DFT results

crystal  space group  system  method  remark  result  experimental value
MoO₈V₂  No. 35  uniaxially strained by +2% along [100]  HSE06  -  computed minimum direct energy gap 2.603 eV  -
ordered In₀.₂₅Al₀.₇₅P₀.₅As₀.₅  No. 115  +2% [110] uniaxial strain, lateral dimensions fixed  mTASK  -  computed minimum direct energy gap 2.486 eV  -
BiGaO₃  No. 161  same cell size and shape as BiAlO₃  DD-RSH-CAM  -  computed minimum direct energy gap 4.980 eV  -
O₂Ti  No. 29  same cell size and shape as HfO₂  HSE06  -  computed minimum direct energy gap 3.613 eV  unstrained O2Ti (anatase, I41/amd): smallest direct gap 3.5 eV
ordered Ga₀.₂₅Al₀.₇₅As₀.₇₅Sb₀.₂₅  No. 156  biaxial ε∥ = -2.4%, (0001) plane  B1WC  -  computed minimum direct energy gap 1.077 eV; strain energy Es 14.68 meV atom⁻¹; mean in-plane stress (negative in compression) -4.101 GPa  -
Hf₂Se₆Ti  No. 148  -  r2SCAN+D3(BJ)+SOC  doubtful: the gap is so narrow that the bands may be crossed or inverted  computed minimum direct energy gap 0.647 eV  -
GeRu₂Ti  No. 225  +3.6% shear deformation between [110] and [001]  HSE06  doubtful  computed minimum direct energy gap 0.730 eV  -
MgZnO2  P-6m2  at 1.5 GPa  GW (G₀W₀@PBE)  -  computed minimum direct energy gap 3.833 eV  MgZnO2 (alloy, P63mc): band gap 4.5 eV (film)
Cd₂MgTe₃  No. 36  -  HSE06  -  computed minimum direct energy gap 2.133 eV  -
Fe₂InNb  No. 225  biaxial ε∥ = +2%, (110) plane  HSE06  -  computed minimum direct energy gap 1.466 eV; strain energy Es 14.55 meV atom⁻¹; mean in-plane stress (negative in compression) 7.993 GPa  -
CaKNaSn  No. 216  -  BLYP+D3(BJ)  -  computed minimum direct energy gap 1.127 eV  -
O₈SSeTe₂  No. 8  (010)-plane biaxial strain: +3%, cell clamped out of plane  HSE06  -  computed minimum direct energy gap 4.433 eV  -